DFT results

With HSEsol, we obtain for Mg11InSe8S4 (P1) a calculated band-gap energy of 1.25 eV. Calculations on trirutile ZnTa2O6 with DFT-r2SCAN yield a mean atomic volume of 11.5 Å^3/atom. When ZnTa2O6 (Pbcn) is measured, the volume is 11.32 Å³/atom (diffraction). Calculations on the Ti3Ru6AlSi2(111) surface (No. 70) with DFT-r2SCAN yield a vacuum work function of 4.02 eV. With DFT-r2SCAN, we obtain for Zr4VN (No. 15) a mean atomic volume of 18.6 Å^3/atom. With DFT-r2SCAN, we obtain for La6ThZr7N14 (R-3) a calculated band-gap energy of 0.00 eV. Calculations on CsPd2GeAs (P21/m) with DFT-r2SCAN yield a shear modulus of 13 GPa and a Young's modulus of elasticity of 35 GPa. With r2SCAN+rVV10, we obtain for Cr2ZrTe4 (No. 12) an elongation of the equilibrium crystal shape of 1.01, an equilibrium crystal shape (ECS) flatness of 1.71, a dominant facet family's share of the equilibrium crystal shape (ECS) area of 45 %, an average surface energy of the equilibrium crystal shape of 0.55 J m-2, a formation energy of a 5-nanometer particle of -0.519 eV atom⁻¹ and an equilibrium morphology sphericity of 0.85. Calculations on MoRh2 (Cmcm) with DFT-r2SCAN yield a density ρ of 11.78 g/cm^3, an energy above the convex hull of competing phases of -13 meV per atom, an atomisation energy per atom of 5.76 eV atom⁻¹ and a N(EF) of 0.67 per eV per atom. Calculations on the Hf2SnO5(100) surface (No. 14) with DFT-r2SCAN yield a surface energy of 0.11 J m-2. With HSEsol, we obtain for Ca5Ag12CdTe12 (No. 2) a mean atomic volume of 26.3 Å^3/atom. Calculations on the Th2PO2(10-13) surface (No. 164) with DFT-PBEsol yield a surface energy of 1.13 J m-2. With DFT-r2SCAN, we obtain for Ca3Hf5C5O3 (No. 160) a density ρ of 8.91 g/cm^3, an energy above the convex hull of competing phases of 160 meV per atom, an atomisation energy per atom of 7.02 eV atom⁻¹ and a N(EF) of 0.31 per eV per atom.